Computed values

| compound | space group | case | method | remark | result | measured |
|---|---|---|---|---|---|---|
| Fe2MgO3 | - | (001) slab, thickness ≈ 13 Å | PBEsol | - | electronic DOS in a window of about ±0.2 eV centered on the Fermi energy 0.535 states/eV per atom; spin polarization near EF -86.18 %; largest single-site spin moment (m_max) 3.552 Bohr magnetons | - |
| (11-20) SnPbSe2 surface | R-3m | film thickness 6.4 Å | PBEsol | - | work function φ 4.18 eV | - |
| V2PbBaSe6 | P-6m2 | - | PW91 | doubtful: it includes the strain energy of another functional's geometry | BaVSe3–PbVSe3 mixing energy (P63/mmc endmembers as reference) 4.349 meV per atom | - |
| PbBe2LiGe | P4/nmm | silicon-on-germanium substitution, 1 out of 6 | PET-OMAD-S (machine-learned potential) | - | substitution energy 0.00 eV | - |
| zinc-blende GaAs | F-43m | N substituting for As, 1 in 16 | HSE06@PBE | - | computed widest band gap in the vicinity of the Fermi level 0.793 eV; computed occupied-unoccupied gap 0.793 eV | undoped GaAs (F-43m): band gap = 1.43 eV (bulk) |
| RhKRbF6 | F-43m | neutral rubidium vacancy, 36-atom supercell, elemental reference states | SevenNet-0 (machine-learned potential) | - | formation enthalpy 5.21 eV | - |
| (010) Al5GaP2As4 surface | Cm | film thickness 18.0 Å | HSE06@PBE | - | conduction band minimum below the vacuum level 4.05 eV | - |
| Zn4CdMgO6 | P3m1 | neutral zinc vacancy (site 3 of 4), supercell size: 36 atoms | rVV10 | doubtful: the moment doesn't fit the electron count, so bands are partly filled on this k-mesh | net spin magnetisation per cell 1.789 Bohr magnetons; largest single-site spin moment (m_max) 0.291 Bohr magnetons | - |
| L11 PtCu | R-3m | - | PBE | - | electronic DOS in a window of about ±0.2 eV centered on the Fermi energy 0.435 states/eV per atom; mean magnitude of the group velocity on the Fermi surface 7.312 10⁵ m/s | - |
| PbSbAsO6 | P312 | - | PBE | - | longitudinal sound velocity vl (polycrystalline) 5.066 km/s; polycrystalline shear wave velocity 2.708 km/s; elastic Debye temperature θD 371.4 K | - |
| Pb4SSe3 | C2/m | - | r2SCAN | - | computed energy band gap 0.67 eV | - |
| Al8Pb3In | P-3m1 | - | MACE-MPA-0 (machine-learned potential) | doubtful: the cell and its end members may not have kept one structure | InAl2–PbAl2 mixing energy (P-3m1 endmembers as reference) 4.484 meV per atom | - |
| (11-20) SnGe4SeTe4 surface | R3m | film thickness 6.3 Å | PBEsol | - | computed energy band gap 0.40 eV | - |
| In4TeSe2S | Pm | atomically thin sheet, 2L | PBE0@PBE | doubtful | valence band maximum below the vacuum level 6.34 eV | - |
| ZnCuAgPt | Pmm2 | neutral silver on the zinc site, 32-atom supercell, elemental reference states | PBEsol | - | formation enthalpy 0.46 eV | - |
| Ca2CuO3 | Immm | (010) surface, 3.8 Å film | PBEsol | - | E_surf 1.19 J/m^2 | - |
| Co7Fe | P4/mmm | gold-on-cobalt substitution (site 2 of 4), 7.14% Au substitution | PBE | - | electronic DOS in a window of about ±0.4 eV centered on the Fermi energy 1.121 states/eV per atom; spin polarization near EF -57.73 %; net spin magnetisation per cell 26.13 Bohr magnetons; largest single-site spin moment (m_max) 2.521 Bohr magnetons | - |
| In4AuCo | R-3m | - | PBE | - | a-axis lattice constant 4.535 Å; c lattice constant 22.51 Å; crystal density 8.884 g/cm^3; average distance from each atom to its closest neighbor 2.691 Å; shortest interatomic distance 2.615 Å | - |
| Ti4C3N | R-3m | neutral N-on-C antisite (site 1 of 2), 32-atom cell | PBEsol | - | electronic DOS in a window of about ±0.4 eV centered on the Fermi energy 0.254 states/eV per atom | - |
| NbTaC2 | R-3m | neutral nitrogen interstitial, supercell size: 32 atoms | PBE | - | maximum host-atom displacement 0.306 Å | - |
| GaInPSb | P3m1 | - | PBE | doubtful: it includes the strain energy of another functional's geometry | heat of formation -0.06 eV per atom | - |
| ZrHfBa2O6 | P4/mmm | tantalum-on-hafnium substitution, 1 out of 4 | PBE | - | a-axis lattice constant 4.207 Å; c lattice constant 8.431 Å; avg. dopant–NN distance (6 neighbors) 2.045 Å; change in average atomic volume -0.615 % | - |
| (010) beta-ZrSi surface | Cmcm | film thickness 9.9 Å | PBEsol | - | average distance from each atom to its closest neighbor 2.639 Å; slab thickness between the outermost nuclei 7.406 Å; shortest interatomic distance 2.602 Å | - |
| 4H-SnS2 | P63mc | sheet, 3 layers | LDA | - | computed minimum direct band gap 1.401 eV | bulk SnS2 (CdI2 type (C6), P-3m1): smallest direct gap = 2.88 eV (direct transition, optical absorption) |
| HfTiGe2Si2 | F222 | - | PBE | - | average volume per atom 16.2 A^3/atom | - |
| BN | Fmm2 | atomically thin sheet, 1 layer thick | r2SCAN | - | computed minimum direct band gap 5.398 eV | BN (hexagonal (layered), P63/mmc): smallest direct gap = 6.42 eV (film, 300 K, photocurrent excitation spectroscopy) |
| 1T-PtSe2 | - | atomically thin sheet, 1 layer thick | rev-vdW-DF2 | - | cleaving energy 0.39 J/m^2 | - |
| Pd2HgCoO4 | C2/m | (100) surface, 11.8 Å film | PBE | - | electronic DOS in a window of about ±0.2 eV centered on the Fermi energy 0.518 states/eV per atom | - |
| NbTaS2Se2 | C2/m | atomically thin sheet, 1 layer thick | PBE | doubtful: it includes the strain energy of another functional's geometry | heat of formation -0.95 eV per atom | - |
| WSeTe | P6_3mc | atomically thin sheet, 1 layer thick | HSE06@PBE | - | computed energy band gap 1.93 eV | - |
| Si3GeN4O2 | P1 | - | MACE-MPA-0+D3(BJ) (machine-learned potential) | - | Ge2N2O–Si2N2O mixing energy (Cmc21 endmembers as reference) 2.365 meV per atom | - |
| Al3Ga2In4Sb3As6 | Cm | - | PBEsol | - | mean bond length at the Ga site for 4-fold coordination 2.518 Å; mean bond length at the In site for 4-fold coordination 2.672 Å | - |